Calculations on Ba1 Rh2 Zn1 (R3m, rhombohedral) with r²SCAN yield a V/N of 23.2 Å3/atom.
Calculations on the (110) surface of Mg5Rh4Pd (P4/mmm) (8.8 Å film) with r²SCAN yield an E$_{vac}$ − E$_F$ of 4.29 eV.
Calculations on an As1 Au1 C2 Mn4(11$\bar{2}$0) slab (P$\bar{6}$m2, hexagonal) (5.9 Å film) with r²SCAN+rVV10 yield an electronic DOS in a window of about ±0.2 eV centered on the Fermi energy of 0.483 states/eV per atom, a degree of spin polarisation around E$_F$ of -11.57 % and a maximum local spin moment of 3.488 μB.
With PBEsol+DMFT, we obtain for Co5 Cu7 (Cmmm, orthorhombic) a largest long-lived d-shell local moment in the paramagnetic state of 1.118 μB, an instantaneous d-shell moment (maximum over sites) of 1.668 μB and a mass enhancement m*/m of 3.080.
Calculations on a neutral vacant Se site (site 5 of 8) in Se8 Sn1 Ta1 Ti2 (P3m1, trigonal) (36-atom cell, from the pure elements) with r²SCAN (remark: doubtful: it includes the strain energy of another functional's geometry) yield a formation energy E$_f$ of 2.61 eV.
Calculations on an Al2 Au2 U1(110) slab (Cmme, orthorhombic) (4.3 Å film) with rVV10 (remark: not the ground state) yield a total magnetic moment per atom of 0.62 μ_B/atom.
Calculations on an atomically thin sheet of B1 O3 Sb1 (P$\bar{1}$, triclinic) (2 layers) with LDA yield a hole effective mass (harmonic mean over directions) of 1.014 m_e.
With HSE, we obtain for substitutional Sb on the Te site in H1 Na3 Te1 (P6$_3$/mmc, hexagonal) (1 in 6) (remark: doubtful: it includes the strain energy of another functional's geometry) a ΔE$_{sub}$ of 2.62 eV.
With GGA-PBEsol, we obtain for Cl5 Cs2 O1 W1 (I4mm, tetragonal) a V/N of 28.4 Å3/atom.
Calculations on Au4 Mn3 (I4/mmm, tetragonal) with GGA-PBEsol (remark: not the ground state) yield a calculated E$_{gap}$ of 0.00 eV.
With LDA, we obtain for the (101) surface of Ba3Y2O6 (I4/mmm) (4.3 Å film) (remark: doubtful: it includes the strain energy of another functional's geometry) a specific surface energy of 0.84 J/m².
With HISS+SOC, we obtain for a Cl1 I1 Pb1(100) slab (P4/nmm, tetragonal) (14.2 Å film) (remark: doubtful: it includes the strain energy of another functional's geometry) a specific surface energy of -0.03 J/m².
With vdW-DF3-opt2, we obtain for substitutional Ir on the Rh site (5-fold site) in Hf1 Rh6 Si4 (P$\bar{6}$m2, hexagonal) (1 in 18) (remark: doubtful: it includes the strain energy of another functional's geometry) a ΔE$_{sub}$ of 0.27 eV.
Calculations on Sr3CaS4 (Cmmm) with PET-OMat-S (machine-learned potential) yield a bulk modulus B of 50 GPa.
With rVV10, we obtain for an atomically thin sheet of Mo2 S1 Se2 Te1 (Cm, monoclinic) (4 layers) (remark: doubtful) an ionization potential of 4.73 eV.
Calculations on the (110) surface of SrPt2In2 (C2/m) (12.1 Å film) with GGA-PBEsol yield a specific surface energy of 1.03 J/m².
Calculations on a neutral Nb antisite on the Hf site (site 1 of 2) in C6 Hf3 Nb1 Ti2 (C2/m, monoclinic) (24-atom cell, from the pure elements) with r²SCAN yield a formation energy E$_f$ of 0.73 eV.
Calculations on a Cr1 V4 W3(110) slab (P4/mmm, tetragonal) (6.4 Å film) with r²SCAN yield an average nearest-neighbor distance of 2.563 Å, a slab thickness d between the centres of the outermost atoms of 4.308 Å and a minimum nearest-neighbour distance of 2.437 Å.
Calculations on substitutional F on the C site (next to 6 Zr) in Al2 C2 Hf1 Zr3 (P3m1, trigonal) (1 in 8) with BEEF-vdW (remark: doubtful: it includes the strain energy of another functional's geometry) yield a ΔE$_{sub}$ of -1.36 eV.
With SevenNet-0 (machine-learned potential), we obtain for substitutional Ta on the Ti site in LN-type ZnTiO$_3$ (1 in 14) a ΔE$_{sub}$ of 0.17 eV.
Calculations on a K1 P2 Rh2(100) slab (I4/mmm, tetragonal) (7.8 Å film) with LDA yield an E$_{vac}$ − E$_F$ of 4.55 eV.
With LDA, we obtain for the (10-11) surface of Pt3Cu2 (R-3m) (9.4 Å film) an E$_{vac}$ − E$_F$ of 5.48 eV.
Calculations on a Ba2 Mg1 O6 Se1(110) slab (Fm$\bar{3}$m, cubic) (11.2 Å film) with SOGGA yield an electron affinity χ of 4.21 eV.
With r²SCAN+rVV10+SOC, we obtain for a neutral vacant Se site (site 3 of 3) in Pb4 S1 Se3 (P2$_1$/m, monoclinic) (32-atom cell, from the pure elements) a formation energy E$_f$ of 2.26 eV.
Calculations on an Au1 Si1 Y1(11$\bar{2}$0) slab (P6$_3$mc, hexagonal) (10.6 Å film) with HSE (remark: doubtful: it includes the strain energy of another functional's geometry) yield a specific surface energy of 1.47 J/m².
Calculations on a Ca1 Ge1 Pt2 Si1(100) slab (P4/nmm, tetragonal) (10.6 Å film) with HSE (remark: doubtful: it includes the strain energy of another functional's geometry) yield a specific surface energy of 0.91 J/m².
Calculations on a neutral Se interstitial in spinel MgSc2Se4 (Fd-3m) (28-atom cell, from the pure elements) with GGA-PBEsol yield a formation energy E$_f$ of 0.95 eV.
With Hartree-Fock, we obtain for substitutional manganese on the zinc site (MnZn) in kesterite Cu$_{2}$GeS$_{4}$Zn (1/5 substitution) a total magnetic moment per cell of 5 μB and a maximum local spin moment of 4.776 μB.
With PBEsol+DMFT, we obtain for a film, in (010) orientation, of Cu1 O4 Ru1 (about 9 Å thick ({100} on the underlying tetragonal axes)) a largest long-lived d-shell local moment in the paramagnetic state of 0.438 μB, an instantaneous d-shell moment (maximum over sites) of 1.753 μB and a mass enhancement m*/m of 1.469.
Experiment gives Te (P3121) a volume of 33.99 Å³/atom (diffraction). Calculations on Te (P3121) with r²SCAN yield a V/N of 36.2 Å3/atom.
With r²SCAN, we obtain for a neutral vacant Y site (3-fold site) in Si1 Y3 (Pnma, orthorhombic) (32-atom cell) an electronic DOS in a window of about ±0.4 eV centered on the Fermi energy of 1.089 states/eV per atom.
With LDA, we obtain for Ba1 Co1 Fe1 P2 (I$\bar{4}$m2, tetragonal) an electronic DOS in a window of about ±0.2 eV centered on the Fermi energy of 0.479 states/eV per atom.